First-principles data

According to PBEsol, InGa4P5 [I-4m2] has a cell volume per atom of 21.1 Å3/atom.
At the PBE level, ZrTiSi2 [Pmn21] (under 5 GPa pressure) shows a cell volume per atom of 15.8 Å3/atom.
According to LAK, cubic perovskite cesium tin fluoride has a cell volume per atom of 21.7 Å3/atom. Experiment gives CsSnF3 (P21/c) a volume of 22.72 Å³/atom (296 K, diffraction).
At the LDA level, WMoAl10 [P312] (at 8 GPa) shows a cell volume per atom of 14.1 Å3/atom.
According to PBEsol, delta2-molybdenum mononitride (uniaxial strain ε = -0.5% along [0001]) has a cell volume per atom of 9.9 Å3/atom. As measured, unstrained MoN (P63mc) has a volume of 10.01 Å³/atom (diffraction).
At the rigid-ion Morse (force field) level, BaTiO3 [Amm2] (-2.4% biaxial strain in the (100) plane) (remark: doubtful) shows a cell volume per atom of 12.6 Å3/atom. Measurements on unstrained BaTiO3 (Amm2) find a volume of 12.85 Å³/atom (diffraction).
According to PBEsol, Si8Ge7C [F-43m] (biaxial ε_∥ = -1%, (001) plane) has a cell volume per atom of 19.6 Å3/atom.
According to PET-OMAD-S (machine-learned potential), Na2TiO3 [C2/c] (uniaxial strain ε = +0.5% along [001]) has a cell volume per atom of 11.0 Å3/atom.
At the PBE level, MnFeNi [Cm] (+0.75% uniaxial strain along [010]) shows a cell volume per atom of 11.1 Å3/atom.
At the PBE+U level, Na6NiB4O10 [P-1] shows a cell volume per atom of 13.3 Å3/atom.
At the PBE level, IrNiGeSi [Pm] shows a cell volume per atom of 14.2 Å3/atom.
According to PBE, YSc2N3 [P-3m1] (uniaxial strain ε = -1% along [0001]) has a cell volume per atom of 12.5 Å3/atom.
According to LDA, In5PAs4 [I-4] has a cell volume per atom of 26.9 Å3/atom.
According to PBE, calcite-type scandium borate has a cell volume per atom of 10.3 Å3/atom. Measurements on it find a volume of 9.93 Å³/atom (diffraction).
According to PBEsol, Hg2Zn2P2BrCl [P3m1] has a cell volume per atom of 24.4 Å3/atom.
According to r²SCAN+rVV10, AlBN2 [P-3m1] has a cell volume per atom of 10.8 Å3/atom.